GGA-PBEsol gives the (0 1 0) face of monoclinic CuGeO3 (P21/c, #14) (6.8 Å thin film) a computed band gap of 0.29 eV. As measured, bulk CuGeO3 (orthorhombic chain germanate, Pmma) has a band gap of 3.5 eV (optical absorption).
HSE gives the (1 0 0) face of monoclinic AuAsTe (C2/m, #12) (17.2 Å thin film) a computed band gap of 0.00 eV.
HSE gives the (0 1 0) face of orthorhombic Ag2CuAl4 (Imm2, #44) (5.8 Å thin film) a computed band gap of 0.00 eV.
HSE predicts that monoclinic PdGeS2Te (C2/m, #12) has a computed band gap of 1.66 eV.
r²SCAN gives the (1 0 1) face of tetragonal Zr2Sn (I4/mcm, #140) (8.7 Å thin film) a computed band gap of 0.00 eV.
HISS predicts that orthorhombic YNiGa2 (Cmcm, #63) has a computed band gap of 0.00 eV.
GGA-PBEsol gives tetragonal ZrTa2WC4 (I-4m2, #119) a computed band gap of 0.00 eV.
GGA-PBEsol predicts that the (1 0 0) face of tetragonal ScTiTaO6 (P42nm, #102) (9.4 Å thin film) has a computed band gap of 2.83 eV.
vdW-DF3-opt2 gives the (1 1 0) face of tetragonal Ta8Cr (I4/mmm, #139) (6.9 Å thin film) a computed band gap of 0.00 eV.
HSE predicts that the (010) surface of V5Cu (Cmmm) (12.0 Å film) has a computed band gap of 0.00 eV.
GLLB-SC predicts that triclinic MgHgZn2Te2Se2 (P1, #1) has a computed band gap of 1.61 eV.
HSEsol predicts that the (1 0 0) face of tetragonal MgLaRhGe2 (I-4m2, #119) (12.5 Å thin film) has a computed band gap of 0.00 eV.
HSE gives orthorhombic ZrCuGa (Pnma, #62) a computed band gap of 0.00 eV.
LAK gives monoclinic ordered Zr0.5Ti0.5O2 (P2/c, #13) a computed band gap of 3.60 eV. As measured, Zr0.5Ti0.5O2 (alloy, Pbcn) has a band gap of 3.65 eV (diffuse reflectance at room temperature).
HSE predicts that LaAgZn2 (Fm-3m) has a computed band gap of 0.00 eV.
HSE predicts that monoclinic AgBS2 (C2/c, #15) (remark: doubtful: it relaxed to a cell whose proportions differ from the given one's by over 8%) has a computed band gap of 2.87 eV.
GGA-PBEsol gives the (1 0 0) face of orthorhombic Mo2CoB2 (Immm, #71) (6.3 Å thin film) a computed band gap of 0.00 eV.
PBEsol0 predicts that Ruddlesden-Popper Sr2SnO4 (I4/mmm) has a computed band gap of 5.15 eV. In the lab, Sr2SnO4 (Cmce) shows an optical gap of 4.6 eV (roughly, at an unstated temperature, by optical absorption).
HSE predicts that orthorhombic ordered Ba0.5Sr0.5Au2 (Immm, #71) has a computed band gap of 0.00 eV.
HISS predicts that the (1 0 1) face of tetragonal YScAs (P4/nmm, #129) (10.8 Å thin film) has a computed band gap of 0.00 eV.
HSE predicts that the (1 0 0) face of monoclinic Cu5Ge (C2/m, #12) (3.8 Å thin film) has a computed band gap of 0.00 eV.
HISS predicts that the (0 0 1) face of triclinic SnZnO2 (P-1, #2) (4.4 Å thin film) has a computed band gap of 3.55 eV.
TM gives the (100) surface of YRh2B2C (I4/mmm) (9.4 Å film) a computed band gap of 0.00 eV.
HSE gives monoclinic ScNbO4 (C2/m, #12) a computed band gap of 4.90 eV. Experimentally, ScNbO4 (monoclinic wolframite-type, P2/c) has a band gap of 4.8 eV (powder, UV-vis diffuse reflectance).